TlBiS2 (R-3m)
functional: DFT-r2SCAN
average volume per atom: 27.3 Å3/atom
experiment: volume 26.59 Å³/atom (295 K, diffraction)

Ho2EuWB7 (Cmcm)
functional: PBE+U
ΔHf: -0.42 eV/atom

MnTe (P63/mmc)
functional: DFT-PBEsol
mean carrier speed at the Fermi energy: 3.300 10⁵ m/s
maximum spin magnetic moment on a single atom: 3.745 μB
experiment: ordered moment 5 μB (NiAs type, for Mn)

Li2ZnSnS4 (I-4)
functional: MACE-MPA-0 (machine-learned potential)
remark: without LO-TO splitting
highest-frequency Γ mode without LO–TO splitting: 359 1/cm

PbCdTe2 (P3m1), at 2 gigapascals
functional: PET-OMAD-S+D3(BJ) (machine-learned potential)
average volume per atom: 35.9 Å3/atom

ZrSn3S8, nanosheet, biaxial strain ε∥ = -2.4%
functional: DFT-PBEsol
EA: 5.78 eV

TaOSe (Cmmm)
functional: DFT-PBE
remark: without LO-TO splitting
highest-frequency Γ mode without LO–TO splitting: 593 1/cm

VWO5 (Pmm2), under biaxial strain of +4.5% in the (001) plane
functional: PET-OMat-S (machine-learned potential)
strain energy: 59.75 meV atom⁻¹
mean in-plane stress σ∥ (positive = tensile): 14.29 GPa